We ran HSE on In3AlAs2Bi2 (Fmm2) (remark: doubtful: it includes the strain energy of another functional's geometry) and found that its formation energy from the elements is -0.20 eV per atom.

When RbAg3Te2 (P-3m1) is calculated with r²SCAN, the atomic volume is 36.6 A^3/atom. In the lab, RbAg3Te2 (C2/m) shows a volume of 28.47 Å³/atom (diffraction).

When Pd3In (R-3m) is calculated with HSE, the calculated band-gap energy is 0.00 eV.

We ran evGW@r2SCAN on La2NbAsO8 (I-4m2) (+2% biaxial strain in the (100) plane) and found that its calculated Eg (direct) is 7.792 eV.

We ran MACE-MPA-0 (machine-learned potential) on BaAuSi3 (I4mm) and found that its atomic volume is 21.1 A^3/atom.

We ran WC on BN (F-43m) (+2.25% shear strain between [110] and [001]) and found that its calculated Eg (direct) is 8.396 eV. In experiments on BN (hexagonal (layered), P63/mmc), the smallest direct gap is 6.42 eV (film, 300 K, photocurrent excitation spectroscopy).

We ran GGA-PBEsol on MnGa4 (Im-3m) and found that its net magnetic moment μ is 0.00 μB/atom.

We ran r²SCAN on AuInTe2 (I-42d) (constrained to the AgInTe2 lattice) (remark: without LO-TO splitting) and found that its highest-frequency Γ mode without LO–TO splitting is 157 cm⁻¹.